{"compound": "ordered Ta0.2Nb0.8N", "space_group": "R-3m", "system": "pressurized to 4 GPa", "method": "DFT (PBEsol)", "cell volume per atom [Å³ per atom]": 10}
{"compound": "Ba1 I2", "space_group": "P-3m1", "method": "PET-OMAD-S+D3(BJ) (machine-learned potential)", "cell volume per atom [Å³ per atom]": 46, "experiment": "Ba1 I2 (Pnma): volume = 42.18 Å³/atom (diffraction)"}
{"compound": "ordered Sn0.5Si0.5O2", "space_group": "Pmn2_1", "system": "biaxially strained by +1.2% in the (001) plane", "method": "PET-MAD-S 1.6 (machine-learned potential)", "cell volume per atom [Å³ per atom]": 10}
{"compound": "ordered ZrS1.5Se0.5", "space_group": "R3m", "method": "GFN1-xTB (tight binding)", "remark": "doubtful: it relaxed to a cell whose proportions differ from the given one's by over 8%", "cell volume per atom [Å³ per atom]": 22}